Simulation summary

Q: What does GFN1-xTB (tight binding) give for monoclinic ordered In0.8Al0.2N (C2/m)?
A: The atomic volume is 13.5 Å³/atom.

Q: What does DFT-PBE give for cubic Fe (Fm-3m) (remark: doubtful)?
A: The atomic volume is 10.2 Å³/atom.
When it is measured, the volume is 11.58 Å³/atom (diffraction).

Q: What does DFT-PBEsol give for rock-salt CdTe (Fm-3m)?
A: The atomic volume is 27.0 Å³/atom.
As measured, CdTe (F-43m) has a volume of 34.01 Å³/atom (diffraction).

Task: estimate the MACE-MPA-0 (machine-learned potential) result for orthorhombic Ti2NbVO8 (Cmm2).
Answer: atomic volume 11.2 Å³/atom

Task: estimate the DFT-PBEsol result for rhombohedral ZrMoN2 (R-3m).
Answer: atomic volume 10.8 Å³/atom

Task: estimate the PET-OMat-S (machine-learned potential) result for orthorhombic Ta2O5 (Pbam).
Answer: atomic volume 18.1 Å³/atom
Measurements on Ta2O5 (Pmmm) find a volume of 12.73 Å³/atom (diffraction).

Q: What does PET-OMat-S (machine-learned potential) give for orthorhombic RhNiCu (Fmm2)?
A: The atomic volume is 12.6 Å³/atom.

Task: estimate the PBE+D3(BJ) result for V2SSe2 (P-3m1) (at 1 GPa).
Answer: atomic volume 21.3 Å³/atom